| Crystal | Space group | Case | Theory | Remark | Result | lab value |
|---|---|---|---|---|---|---|
| TiHfSr₂O₆ | Amm2, no. 38 | - | DFT (PBEsol) | - | average electron effective mass 2.17 m_e | - |
| MnP-type NiSi | Pnma, no. 62 | +2.4% biaxial strain in the (001) plane | rSCAN | - | electronic DOS in a window of about ±0.2 eV centered on the Fermi energy 0.223 states/eV per atom | - |
| Ni₆BSi₂ | P-62m, no. 189 | - | MACE-MPA-0 (machine-learned potential) | - | ΔE_f -0.5 eV per atom | - |
| Sn₂SeTe | R-3m, no. 166 | on the lattice of Pb2SeTe | DFT (PBE) | doubtful: the gap is so narrow that the bands may be crossed or inverted | theoretical min. direct gap 0.041 eV | - |
| FeOs₂O₆ | P2₁/c, no. 14 | - | r2SCAN meta-GGA | - | magnetization M 0.0 μ_B/atom | - |
| Ni3Sn2Sb2 | C2/m | -0.5% uniaxial strain along [001] | DFT (PBE) | - | unit-cell parameter a 12.34 angstrom; unit-cell edge length b 4.105 angstrom; unit-cell parameter c 5.278 angstrom; mass per unit volume 8.366 g/cm^3; mean NN distance 2.594 angstrom; smallest first-neighbour distance of antimony 2.538 angstrom | - |
| Al₂YLuO₆ | P4/mmm, no. 123 | - | DFT (PBEsol) | - | average electron effective mass 0.45 m_e | - |
| chalcopyrite GaAgSe₂ | - | - | PET-MAD-S 1.6 (machine-learned potential) | - | volume per atom 25 Å³/atom | volume 24.42 Å³/atom (diffraction) |
| SrTiO3 | Amm2 | -0.8% uniaxial strain along [100] | rigid-ion Morse (force field) | doubtful | volume per atom 12 Å³/atom | unstrained SrTiO3 (Pm-3m): volume 11.91 Å³/atom (diffraction) |
| SnZrHf₂O₈ | I-42m, no. 121 | - | r2SCAN meta-GGA | - | ΔE_f -3.3 eV per atom | - |
| Rb4PtNiH4 | P4/mmm | - | MACE-MPA-0 (machine-learned potential) | without LO-TO splitting | top zone-centre optical mode 1912 cm⁻¹ | - |
| TiHf₃Eu₄O₁₂ | P4/mmm, no. 123 | - | PBE+U | - | unit-cell parameter a 4.101 angstrom; unit-cell parameter c 16.32 angstrom | - |
| GeSi₃ | Pmn2₁, no. 31 | -1.5% biaxial strain in the (001) plane | HSE06@PBE | - | theoretical min. direct gap 1.249 eV | - |
| NaLiAl2O4 | C2/m | - | DFT (PBE) | - | average electron effective mass 0.43 m_e | - |
| Fe2Pd | I4/mmm | - | DFT (PBEsol) | - | electronic DOS in a window of about ±0.2 eV centered on the Fermi energy 0.819 states/eV per atom; average Fermi velocity 3.476 10⁵ m/s; largest atomic spin magnetic moment 2.717 μ_B | - |
| LaZn3Si2 | P6/mmm | started as P63/m | rev-vdW-DF2 | doubtful: it includes the strain energy of another functional's geometry | ΔE_f -0.2 eV per atom | - |
| Ga₅YN₆ | Cm, no. 8 | - | revPBE | - | theoretical min. direct gap 1.927 eV | - |
| orthorhombic tridymite (SiO2) | C2221 | -0.5% uniaxial strain along [100] | DFT (PBE) | - | volume per atom 16 Å³/atom | unstrained SiO2 (C2221): volume 15.08 Å³/atom (diffraction) |
| MoW₂O₉ | Cmmm, no. 65 | +2% uniaxial strain along [010] | DFT (PBEsol) | - | volume per atom 15 Å³/atom | - |
| TiGeSi₂O₈ | Immm, no. 71 | -1% biaxial strain in the (100) plane | rSCAN | doubtful: the result may have an error that comes from the set-up or the analysis | average electron effective mass 1.16 m_e | - |
| SnCdMg₄O₆ | P-3m1, no. 164 | - | DFT (PBEsol) | - | average electron effective mass 0.78 m_e | - |
| CuCrO2 | C2/m | - | r2SCAN meta-GGA | - | volume per atom 11 Å³/atom | CuCrO2 (R-3m): volume 10.91 Å³/atom (diffraction) |
| Ni₂Hf₃Si₃ | Cmcm, no. 63 | -3% biaxial strain in the (001) plane | DFT (PBEsol) | - | volume per atom 14 Å³/atom | unstrained Ni2Hf3Si3 (Cmcm): volume 15.35 Å³/atom (diffraction) |
| Sn₂KRbO₃ | R-3m, no. 166 | +1% biaxial strain in the (0001) plane, other dimensions held | DFT (PBE) | - | lowest ω_opt(Γ) (< 0 if imaginary) -47.04 cm⁻¹ | - |